1. Y₃CuO₆ (P1̄, #2): HISS theoretical band gap 2.95 eV
2. SrCaAg₂ (110) surface (P4/mmm, #123), 8.0 Å film: GGA-PBEsol theoretical band gap 0.00 eV
3. NpSeO₅ (P2₁/m, #11): r2SCAN+D3(BJ) theoretical band gap 0.89 eV
4. Sr₄Li₄CuAg₃O₈ (Pm, #6): GW (G0W0@r2SCAN) theoretical band gap 2.95 eV
5. FeSi-type ruthenium monosilicide (P2₁3, #198): PBE0 theoretical band gap 1.40 eV [observed: band gap = 0.31 eV (activated resistivity)]
6. WMoSiGe₃ (010) surface (Cm, #8), 9.8 Å film: HSE theoretical band gap 0.00 eV
7. Rb3Li2I5 (Immm): r²SCAN theoretical band gap 4.22 eV
8. Hf₄ZrCo₅ (110) surface (P4/mmm, #123), 6.6 Å film: HSE theoretical band gap 0.00 eV
9. WRh₃ (100) surface (Pmmn, #59), 8.6 Å film: GGA-PBEsol theoretical band gap 0.00 eV
10. RbNa₂Bi (100) surface (Pmmn, #59), 10.9 Å film: LDA theoretical band gap 0.21 eV
11. Ta₂Ru (001) surface (I4/mmm, #139), 4.8 Å film: HSE theoretical band gap 0.00 eV
12. K₂TlVSe₄ (001) surface (I4̄2m, #121), 15.3 Å film: HSE theoretical band gap 1.94 eV
13. Zn₄Sn₂SiGeN₈ (Pm, #6): GGA-PBEsol theoretical band gap 0.94 eV
14. Ga₂AlAs₃ (Cc, #9): GGA-PBEsol theoretical band gap 0.91 eV
15. Ni3GaTe2 (P63/mmc), sheet, 2 layers: HSE06+D3(BJ) theoretical band gap 0.00 eV
16. MgCd₃S₂Te₂ (010) surface (Cm, #8), 8.7 Å film: HSE theoretical band gap 2.65 eV
17. InSbSnS (R3m), (11-20) surface, 4.8 Å film: r²SCAN theoretical band gap 1.30 eV
18. LaNiSi2, (11-20) film, about 8 Å thick (on the ordered crystal's own axes), with Y for the outermost La: HSE theoretical band gap 0.00 eV
19. SrPt₂Zn₄ (001) surface (P4₂/mnm, #136), 10.3 Å film: HSE theoretical band gap 0.00 eV
20. hafnium germanate (HfGeO₄) (P2₁2₁2, #18), (001) slab, 11.0 Å film: HSE theoretical band gap 3.41 eV
21. Au₃CuSn₃ (R3̄, #148): GGA-PBEsol theoretical band gap 0.00 eV
22. FeNb2O6 (C2/m), (001) surface, 11.9 Å film: PBEsol+DMFT theoretical band gap 1.99 eV [observed: bulk FeNb2O6 (columbite, Pbcn): optical gap = 2.08 eV (Fe2+ to Nb5+ charge-transfer transition)]
23. MgCd₂Zn₂S₅ (Imm2, #44): HISS+SOC theoretical band gap 3.23 eV
24. Bi₂Sb₂Ga₂Te₉ (C2/m, #12): r2SCAN+SOC (remark: doubtful: so small a gap may close between the k-points) theoretical band gap 0.02 eV